Computed values

DFT-PBEsol gives Cd1 Cu2 Mg2 (#139) (remark: without LO-TO splitting) a top optical phonon of 350 cm-1.
HSE06+D3 gives γ-N a density of 1.107 g/cm³, a mean distance to the nearest neighbour of 1.102 Å and a shortest distance from N to another atom of 1.102 Å. Measurements on N2 (solid) find a density of 1.026 g/cm³ (solid).
DFT-PBEsol gives Cu2 O2 Sr1 (#141) (uniaxial strain ε = -0.8% along [110]) a static permittivity of 14.6.
DFT-r2SCAN gives C2 Nb3 V1 Zn2 (#156) a density of states within about 0.2 eV of the Fermi level of 0.418 states/eV per atom.
PET-MAD-S 1.6 (machine-learned potential) predicts that ordered Sn1.5Ge0.5C (#119) has a volume of 19.6 Å³/atom.
HSE06+D3 gives γ-GaSe (uniaxial strain ε = +1% along [1-100]) a calculated smallest direct gap of 1.814 eV, an energy relative to the unstrained cell of 0.135 meV/atom and a uniaxial stress, positive in tension of 0.930 GPa. When unstrained GaSe (R3m) is measured, the band gap is 2.01 eV (295 K, photoluminescence peak).
HSE12s predicts that Ca2CuAuGa (Cm) has a calculated band gap of 0.00 eV.
DFT-PBEsol gives Ca2HFCl2 (P-4m2) a volume of 16.4 Å³/atom.
DFT-PBEsol predicts that KSbSe2 (R-3m) has a bulk modulus of 37 GPa.
SCAN gives Hf2 O1 Se1 (#194) a density of states within about 0.2 eV of the Fermi level of 0.252 states/eV per atom.
DFT-r2SCAN predicts that Br4 I2 In1 Na1 Sr2 (#1) has a static permittivity of 9.4.
DFT-r2SCAN gives Al1 F6 Sr1 (#225) (+2.4% isotropic strain within the (001) plane) a volume of 19.4 Å³/atom.
r2SCAN+D3(BJ) predicts that Sb1 Se3 Si1 (#148) (remark: doubtful) has a static permittivity of 30.1.
DFT (LDA) gives ferroelectric LiTaO3 (remark: doubtful: it includes the strain energy of another functional's geometry) an energy of formation of -3.08 eV/atom. Measurements on LiTaO3 (R3c) find a formation enthalpy of -1419.2 kJ/mol, or -2.9418 eV/atom (hexagonal, 298 K).
r2SCAN+D3(BJ) gives ordered Sr2TeBr1.5Cl0.5 (#8) a highest zone-centre vibration of the computed cell of 177.0 cm⁻¹ and an energy of mixing from Sr2TeBr2 and Sr2TeCl2 in the P-3m1 structure of 3.488 meV/atom.
DFT-r2SCAN predicts that Ag3 Cu1 In2 (#1) has an energy of formation of 0.01 eV/atom.